How well do first-principles methods describe BaDy2PdO5 (P4/mbm)?

### Volume
| source | value | notes |
|---|---|---|
| r²SCAN | 13.79 Å³/atom | calculated |
| HSE | 13.73 Å³/atom | calculated |
| measured | 13.93 Å³/atom | diffraction |